GaInO7Zn4 [P6_3/mmc], biaxial ε∥ = -2.4%, (11-20) plane; PBEsol; lowest Γ-point phonon frequency excluding acoustic modes (imaginary reported as negative): 23.17 1/cm
zinc zirconate [R3c]; MACE-MPA-0 (machine-learned potential); arithmetic mean of the Voigt and Reuss shear moduli: 61.80 GPa; Hill Young's modulus EH: 162.6 GPa; stiffness matrix element C11: 256.6 GPa; stiffness matrix element C12: 125.1 GPa; stiffness matrix element C13: 95.31 GPa; stiffness matrix element C33: 198.6 GPa
sodium metaborate [I-42d]; r2SCAN; V/N: 8.4 A^3/atom [experiment: NaBO2 (R-3c): volume = 11.08 Å³/atom (diffraction)]
Al3CuLa2 [Cm]; HSE12s; calculated E_gap: 0.00 eV
W2B3 [Imm2]; MS2; formation energy: -0.21 eV per atom
SnSiO4 [I-4], +3% biaxial strain in the (001) plane; GAM; calculated E_gap: 3.16 eV
Al2InLaPt2 [P-3m1]; r2SCAN; V/N: 20.2 A^3/atom
GaHf2In [Amm2]; HSE06 (remark: doubtful: it includes the strain energy of another functional's geometry); formation energy: -0.32 eV per atom
Li2HgSe2 [I4/mmm]; PET-OMat-S (machine-learned potential) (remark: without LO-TO splitting); highest-frequency Γ mode without LO–TO splitting: 243 1/cm
GaAl3P3As [P3m1]; r²SCAN+D3(BJ); V/N: 20.8 A^3/atom
tin monophosphide [R-3m]; rev-vdW-DF2; V/N: 26.9 A^3/atom
As4Cu2GeSi [I-42m]; PET-MAD-S 1.6 (machine-learned potential); formation energy: -0.05 eV per atom
CaCu2GeTe4 [I-42m], biaxial ε∥ = -2.4%, (100) plane; PBEsol; calculated smallest valence-to-conduction band gap at the same k-point: 0.764 eV
CsLiMnTe2 [I-4m2], (001) in-plane biaxial strain of +1.6%, no out-of-plane cell relaxation; MS-B86bl (remark: not the ground state); largest single-site spin moment (m_max): 4.416 μB; elastic strain energy: 2.559 meV per atom; average in-plane stress (σxx + σyy)/2 (tensile > 0): 0.724 GPa
Al2In2PAsSb2 [Fmm2], +2% uniaxial strain along [100], other dimensions held; HSE06; lowest Γ-point phonon frequency excluding acoustic modes (imaginary reported as negative): 65.79 1/cm
C2CoN2S2 [C2/m], at 0.5 GPa; PBEsol+DMFT; largest local d moment surviving at long times in the paramagnet: 2.772 μB; largest instantaneous d-shell magnetic moment: 2.829 μB
Br6K2LaRb [R3], (0001) in-plane biaxial strain of +1%, no out-of-plane cell relaxation; r2SCAN; calculated smallest valence-to-conduction band gap at the same k-point: 4.538 eV
silver hexafluorotitanate [P-31m]; r²SCANh; calculated E_gap: 3.91 eV
V4GaGeC2 [P-6m2]; PBEsol; stiffness matrix element C33: 324.9 GPa; stiffness matrix element C44: 161.7 GPa; Poisson's ratio (Hill): 0.234; polycrystalline longitudinal sound velocity: 7.419 km s⁻¹; shear sound speed (polycrystalline): 4.373 km s⁻¹; Debye temperature derived from elastic moduli: 638.2 K
Ir2NiPt2 [R-3m]; optPBE-vdW; density of states N(E) averaged over approximately EF ± 0.2 eV: 1.503 states/eV per atom; spin polarisation of the electronic states near the Fermi level: -20.07 %; largest single-site spin moment (m_max): 0.466 μB
SnTi2 [P6_3/mmc]; LDA; V/N: 17.3 A^3/atom [experiment: volume = 17.81 Å³/atom (diffraction)]
BaSnWO6 [P312], on the lattice of BaPtWO6; PBEsol; lowest Γ-point phonon frequency excluding acoustic modes (imaginary reported as negative): 76.03 1/cm; mean electronic dielectric constant ε∞: 4.143; directionally averaged long-wavelength refractive index: 2.035; ne − no: -0.252
AgZnZr [P-6m2]; HSE06; calculated E_gap: 0.00 eV
Br3CdPZn2 [Pm]; PBEsol; V/N: 27.1 A^3/atom